[WC] orthorhombic V₂IrRh (Cmmm), superlattice period 1 + 1: theoretical electronic band gap = 0.00 eV
[DSH] Ba2OTe (P4/nmm): theoretical electronic band gap = 3.20 eV [observed: optical gap 3.0 eV (approximate value)]
[BEEF-vdW] orthorhombic ZrHfCrSe (Pmma), superlattice period 2 + 2: theoretical electronic band gap = 0.00 eV
[HISS] GeP, isolated sheet, bilayer, 0° twist, P over deeper-lying P: theoretical electronic band gap = 1.74 eV
[rVV10] TaSe₂, isolated sheet, parallel-stacked bilayer, Se on top of Se: theoretical electronic band gap = 0.00 eV
[DFT (r2SCAN)] orthorhombic TiNiGe (Pnma): theoretical electronic band gap = 0.00 eV
[PBEsol+DMFT] monoclinic SrNiPtGe (P2/m), superlattice period 1 + 1: theoretical electronic band gap = 0.00 eV
[HISS] FeCo2Si (Fm-3m): theoretical electronic band gap = 0.00 eV
[HSEsol] monoclinic CdHgMg₄S₂Te₃Se (Cm), superlattice period 1 + 1 (remark: doubtful: the cells may differ in a second way, such as a distortion that only some of them made, so their differences needn't come from the stated change): theoretical electronic band gap = 1.37 eV
[HLE17] tetragonal SnS₂ (I4̄2d): theoretical electronic band gap = 2.36 eV [observed: SnS2 (P-3m1): band gap 2.28 eV (single crystal, XPS and inverse photoemission)]
[HISS] hexagonal ordered Ta₀.₅Nb₀.₅S₂ (P6̄m2), superlattice period 1 + 1: theoretical electronic band gap = 0.00 eV
[HISS] rock-salt KBr (Fm-3m): theoretical electronic band gap = 6.13 eV [observed: band gap 7.6 eV]
[hybrid DFT (HSE06)] hexagonal ordered TiSe₀.₅S₀.₅ (P6̄m2), superlattice period 1 + 1: theoretical electronic band gap = 0.00 eV
[DFT (r2SCAN)] LaFI2, sheet, two layers, turned 180°, I over La: theoretical electronic band gap = 3.11 eV
[PBEsol+DMFT] C15 TiCr₂: theoretical electronic band gap = 0.00 eV
[DFT (r2SCAN)] In2Se2TeS (C2/m), 2 + 2 superlattice (remark: doubtful: the gap is so narrow that the bands may be crossed or inverted): theoretical electronic band gap = 0.07 eV
[hybrid DFT (HSE06)] tetragonal MgSiAsP (P4̄), superlattice period 2 + 2: theoretical electronic band gap = 1.90 eV
[DFT-PBEsol] monoclinic ordered KAu₂As₀.₅P₀.₅ (C2), superlattice period 3 + 3: theoretical electronic band gap = 0.28 eV
[GLLB-SC] alpha-cristobalite GeO2 (P41212): theoretical electronic band gap = 6.62 eV [observed: GeO2 (rutile, P42/mnm): band gap 4.6 eV]
[MS-PBEl] hexagonal Ru₂BC (P6̄m2), superlattice period 1 + 1: theoretical electronic band gap = 0.00 eV
[RS-DDH] AlGaSSe2 (Pmm2), 2 + 2 superlattice: theoretical electronic band gap = 3.46 eV
[HISS] trigonal NaTiS₂ (P3̄m1): theoretical electronic band gap = 0.00 eV
[HLE17] orthorhombic ZrO₂ (Pnma): theoretical electronic band gap = 4.35 eV [observed: ZrO2 (phase not stated): band gap 5.8 eV]
[HLE16] Mg2ZnCdSSe3 (Cm), 1 + 1 superlattice: theoretical electronic band gap = 2.80 eV